DFT results

| Crystal | Symmetry | Case | measured | Theory | Remark | Result |
|---|---|---|---|---|---|---|
| SnO | - | sheet, +1% biaxial strain in its plane | - | GGA-PBE | - | valence band maximum below the vacuum level 5.24 eV |
| ordered Mg0.5Cd0.25Hg0.25Te | Cm, no. 8 | (001) plane strained biaxially by -0.75% | - | HSE06@PBE | - | theoretical minimum direct band gap 1.788 eV |
| Mg2ZnO3 | P-6m2 | +1% biaxial strain in the (0001) plane | - | mBJ | - | direction-averaged hole mass mh (harmonic mean) 2.748 m0 |
| CdMnSe2 | Cm, no. 8 | uniaxial [001] strain of +2.25% | - | PBE0 | - | theoretical energy gap 2.81 eV |
| Zr4CBi4 | I4/mmm, no. 139 | - | - | GGA-PBEsol | - | mean atomic volume 31.5 A^3/atom |
| Li2CoTiO4 | P-1, no. 2 | - | - | HSE | doubtful: it includes the strain energy of another functional's geometry | relative energy E_rel (reference: C2/m ordering) -75.60 meV atom⁻¹ |
| PdNi2 | Immm, no. 71 | uniaxial [001] strain of -0.75% | - | GGA-PBE | doubtful | average strain perpendicular to the loading direction 0.281 % |
| Ni2OSI2 | Pmm2, no. 25 | - | - | rev-vdW-DF2 | - | average DOS within approximately ±0.2 eV of the Fermi level 0.542 states/eV per atom |
| HfSiO4 (hafnium silicate) | F-43m, no. 216 | - | HfSiO4 (amorphous): band gap 6.0 eV | PBE+rVV10L | - | theoretical energy gap 4.60 eV |
| Pt2Cu3Al5 | P4/mmm, no. 123 | (001) plane strained biaxially by +1.5% | - | DFT-LDA | doubtful | average DOS within approximately ±0.2 eV of the Fermi level 0.325 states/eV per atom |
| SrPbSi2O6 | P4/mmm, no. 123 | - | - | MACE-MPA-0 (machine-learned potential) | - | mean atomic volume 10.3 A^3/atom |
| K2Ag3FeO4 | Ibam, no. 72 | - | - | PBE+U | - | net magnetic moment μ 0.00 μB/atom |
| ordered Hf0.25Zr0.75Se2 | P-3m1, no. 164 | - | - | PET-OMat-S+D3(BJ) (machine-learned potential) | - | lowest zone-center optical phonon frequency (negative if imaginary) 65.80 1/cm |
| YScGaN3 | P3m1, no. 156 | - | - | GGA-PBE | - | static relative permittivity 59.1 |
| Nd2MnRhO6 | P21/c, no. 14 | - | - | PBE+U | - | formation energy from the elements -2.73 eV per atom |
| Zr4CN3 | R-3m | +2.4% biaxial strain in the (0001) plane | - | GGA-PBEsol | - | average DOS within approximately ±0.2 eV of the Fermi level 0.310 states/eV per atom; E_strain 20.34 meV atom⁻¹; average in-plane stress (tensile positive) 11.17 GPa |
| LiCuB2Si2 | P-3m1, no. 164 | - | - | GGA-PBE | - | mean atomic volume 12.6 A^3/atom |
| Be2TaVGa2 | P-6m2, no. 187 | - | - | GGA-PBE | - | average DOS within approximately ±0.2 eV of the Fermi level 0.606 states/eV per atom |
| LaCuOSe | P4/nmm | -0.8% biaxial strain in the (001) plane | - | r2SCAN+D3(BJ) | - | E_strain 1.248 meV atom⁻¹; average in-plane stress (tensile positive) -1.328 GPa |
| polar orthorhombic hafnium oxide | Pca21, no. 29 | - | HfO2 (P21/c): volume 11.53 Å³/atom (diffraction) | PET-OMat-S (machine-learned potential) | - | mean atomic volume 11.3 A^3/atom |
| PbMnSe2 | I41/amd, no. 141 | using the CaMnSe2 cell parameters | - | HSE | - | net magnetic moment μ 0.00 μB/atom |
| ordered LiTa0.5Nb0.5S3 | R-3, no. 148 | uniaxial [0001] strain of -0.5% | - | GGA-PBEsol | - | a-axis length 6.228 Å; c-axis length 16.44 Å; ρ 4.331 g/cm^3; mean nearest-neighbour (NN) spacing 2.428 Å; shortest Li–neighbor distance in the first coordination shell 2.478 Å; longest Li bond length in the first coordination shell 2.638 Å |
| Cu2GeO4 | I-42m | - | - | r²SCAN | - | formation energy from the elements -1.07 eV per atom |
| Cd4SeSTe2 | P4/mmm | - | - | PET-OMat-S (machine-learned potential) | - | C44 21.34 GPa; Poisson's ratio from the Hill-averaged bulk and shear moduli 0.294; longitudinal wave velocity of the polycrystalline aggregate 3.642 km/s; shear sound speed (polycrystalline) 1.966 km/s; ΘD (elastic) 221.2 K |